DFT results

compound, symmetry, case, theory, volume [A^3/atom], expt.
B20 PtAl, P213, at 6 GPa, PBE, 14.4, -
Co₂ZrSi₂, I4/mmm, at 15 GPa, PBEsol, 12.3, -
TaWMoP₃, P3m1, -, SevenNet-0 (machine-learned potential), 15.0, -
Ta₂RhAl₅, P4/mmm, -, PET-OMat-S (machine-learned potential), 16.0, -
Ru₃Cu, P6̄m2, -, PET-OMAD-S (machine-learned potential), 13.0, -
WC-type molybdenum monocarbide, -, -, PET-MAD-S 1.6 (machine-learned potential), 10.4, -
antifluorite disodium telluride, -, "ε_[110] = -0.8%, uniaxial", PBE, 33.2, unstrained Na2Te (Fm-3m): volume = 32.60 Å³/atom (diffraction)
rock salt NaCl, Fm3̄m, at 8 GPa, SCAN, 18.0, "NaCl (Fm-3m) at ambient pressure: volume = 22.42 Å³/atom (295 K, diffraction)"
ZB gallium monoarsenide, -, at 1 GPa, r2SCAN, 22.5, GaAs (F-43m) at ambient pressure: volume = 22.59 Å³/atom (diffraction)
w-BN, P63mc, at 6 GPa, PW91, 5.9, BN (F-43m) at ambient pressure: volume = 5.91 Å³/atom (diffraction)
antifluorite dipotassium sulfide, -, -, PBEsol, 33.0, volume = 33.65 Å³/atom (diffraction)
HgZnSe2, P3m1, -, PET-OMAD-S (machine-learned potential), 25.4, -
TaV, Pm-3m, -, MACE-MPA-0 (machine-learned potential), 15.7, -
KLaS₂ (potassium lanthanum sulfide), R3̄m, +1.5% equibiaxial strain in (0001), PET-OMAD-S (machine-learned potential), 28.8, "unstrained KLaS2 (R-3m): volume = 28.79 Å³/atom (300 K, diffraction)"
CsCl-type MgPd, Pm3̄m, -, PBE, 16.1, volume = 15.78 Å³/atom (diffraction)
rhombohedral silver antimony ditelluride, -, -, LDA, 26.3, "AgSbTe2 (P4/mmm): volume = 27.91 Å³/atom (293 K, diffraction)"
GaBAs₂, P4̄m2, -, PBE, 18.5, -
YNiSb, F4̄3m, at 1.5 GPa, PBEsol, 20.3, YNiSb (F-43m) at ambient pressure: volume = 20.96 Å³/atom (diffraction)
HfNbC2, P4/mmm, -, LDA, 11.3, -
α-titanium, P6₃/mmc, -1.6% equibiaxial strain in (0001), GFN1-xTB (tight binding), 17.9, unstrained Ti (P63/mmc): volume = 17.66 Å³/atom (diffraction)
wurtzite cadmium(II) sulfide, P6₃mc, -, PET-OMAD-S (machine-learned potential), 24.8, volume = 25.12 Å³/atom (diffraction)
fcc elemental lead, -, -, TPSS, 30.8, volume = 30.32 Å³/atom (diffraction)
L12 LaPd₃, Pm3̄m, -, PET-OMat-S (machine-learned potential), 18.9, volume = 18.98 Å³/atom (diffraction)
fcc copper, -, "ε_[111] = +3%, uniaxial", GFN1-xTB (tight binding), 14.1, unstrained Cu (Fm-3m): volume = 11.81 Å³/atom (diffraction)